{"formula": "MgTe", "sg": "P42/mnm", "case": "+1% uniaxial strain along [100]", "xc": "HSE06", "cell volume per atom [Å³ per atom]": 35.2, "measured": "unstrained MgTe (P63mc): volume 32.42 Å³/atom (diffraction)"}
{"formula": "La2YIn3S6", "sg": "C2/m", "xc": "r2SCAN", "cell volume per atom [Å³ per atom]": 27.9}
{"formula": "ScBr2I", "sg": "C2/m", "case": "under biaxial strain of +1.2% in the (001) plane", "xc": "r²SCAN+D3(BJ)", "cell volume per atom [Å³ per atom]": 33.9}
{"formula": "CeCuPb", "sg": "P63/mmc", "xc": "PBEsol", "cell volume per atom [Å³ per atom]": 23.0}
{"formula": "LaNi7O12", "sg": "Im-3", "case": "3 GPa", "xc": "PBEsol", "remark": "doubtful", "cell volume per atom [Å³ per atom]": 9.0}
{"formula": "MgInCl5", "sg": "Immm", "xc": "SevenNet-l3i5 (machine-learned potential)", "cell volume per atom [Å³ per atom]": 28.3}
{"formula": "NbCu2", "sg": "Immm", "xc": "PET-OMat-S (machine-learned potential)", "remark": "doubtful: it relaxed to a cell whose proportions differ from the given one's by over 8%", "cell volume per atom [Å³ per atom]": 14.0}
{"formula": "InGa4PAs4", "sg": "R3m", "xc": "PET-MAD-S 1.6 (machine-learned potential)", "cell volume per atom [Å³ per atom]": 23.4}
{"formula": "VSiP", "sg": "P4/nmm", "xc": "SCAN", "cell volume per atom [Å³ per atom]": 13.2}
{"formula": "AlGaN2", "sg": "P-3m1", "xc": "MN15", "cell volume per atom [Å³ per atom]": 8.7}
{"formula": "Zn7S5SeTe", "sg": "R3m", "xc": "PET-OMat-S (machine-learned potential)", "cell volume per atom [Å³ per atom]": 21.9}
{"formula": "MnRh2Pd6", "sg": "C2/m", "xc": "PBEsol", "remark": "not the ground state", "cell volume per atom [Å³ per atom]": 14.1}
{"formula": "Rb2MgCdF6", "sg": "Fm-3m", "xc": "vdW-DF-cx", "cell volume per atom [Å³ per atom]": 15.5}
{"formula": "Pd2CuSn4", "sg": "R-3m", "case": "under biaxial strain of +2% in the (11-20) plane", "xc": "PBEsol", "cell volume per atom [Å³ per atom]": 20.7}
{"formula": "Cs2Li4ReO6", "sg": "P-3m1", "xc": "PET-OMat-S (machine-learned potential)", "cell volume per atom [Å³ per atom]": 13.7}
{"formula": "Mg5Zn3", "sg": "Cmmm", "xc": "optPBE-vdW", "cell volume per atom [Å³ per atom]": 19.3}
{"formula": "La2Pd4Al3Si", "sg": "P-4m2", "xc": "PBEsol", "cell volume per atom [Å³ per atom]": 18.9}
{"formula": "Ni5SnP", "sg": "P4/mmm", "xc": "HSE06", "cell volume per atom [Å³ per atom]": 12.1}
{"formula": "V6GaFe", "sg": "Pm-3", "xc": "MACE-MPA-0 (machine-learned potential)", "cell volume per atom [Å³ per atom]": 12.9}
{"formula": "AgGaS2", "sg": "P3m1", "xc": "PET-OMat-S (machine-learned potential)", "cell volume per atom [Å³ per atom]": 19.5, "measured": "AgGaS2 (I-42d): volume 21.30 Å³/atom (diffraction)"}
{"formula": "MnHg3Se4", "sg": "P-43m", "case": "under biaxial strain of +0.5% in the (111) plane", "xc": "PBEsol", "cell volume per atom [Å³ per atom]": 27.7}
{"formula": "Mo3S4Te2", "sg": "P3m1", "xc": "PET-OMat-S+D3(BJ) (machine-learned potential)", "cell volume per atom [Å³ per atom]": 20.0}
{"formula": "LaCuGa", "sg": "P63/mmc", "xc": "PBEsol", "cell volume per atom [Å³ per atom]": 21.3}
{"formula": "Hf2VS2Se4", "sg": "P-3m1", "case": "+0.8% [0001] uniaxial strain", "xc": "rVV10", "cell volume per atom [Å³ per atom]": 23.3}
{"formula": "Ge3Si6C", "sg": "R3m", "case": "under biaxial strain of +2% in the (0001) plane", "xc": "PBEsol", "cell volume per atom [Å³ per atom]": 19.4}
{"formula": "Y4SSe5", "sg": "C2/m", "xc": "PET-OMAD-S (machine-learned potential)", "cell volume per atom [Å³ per atom]": 26.9}
{"formula": "C4H8N3O4P", "sg": "P1", "case": "at 4.5 GPa", "xc": "SevenNet-0+D3(BJ) (machine-learned potential)", "cell volume per atom [Å³ per atom]": 8.0, "measured": "C4H8N3O4P (P1) at ambient pressure: volume 9.61 Å³/atom (293 K, diffraction)"}
{"formula": "Mg3P2O8", "sg": "Cmce", "xc": "PBEsol", "cell volume per atom [Å³ per atom]": 9.9, "measured": "Mg3P2O8 (P21/c): volume 12.18 Å³/atom (diffraction)"}
{"formula": "Ti2Se3Te", "sg": "P3m1", "xc": "r²SCAN+rVV10", "cell volume per atom [Å³ per atom]": 23.9}
{"formula": "TeF6", "sg": "Im-3m", "case": "6 GPa", "xc": "LDA", "cell volume per atom [Å³ per atom]": 14.1}
{"formula": "CaAu2Sn7", "sg": "I4/mmm", "case": "+1.5% [001] uniaxial strain", "xc": "r2SCAN", "cell volume per atom [Å³ per atom]": 26.3}
{"formula": "Cd2Sn2ZnSe5", "sg": "R3m", "case": "at 1.5 GPa", "xc": "vdW-DF2", "cell volume per atom [Å³ per atom]": 26.3}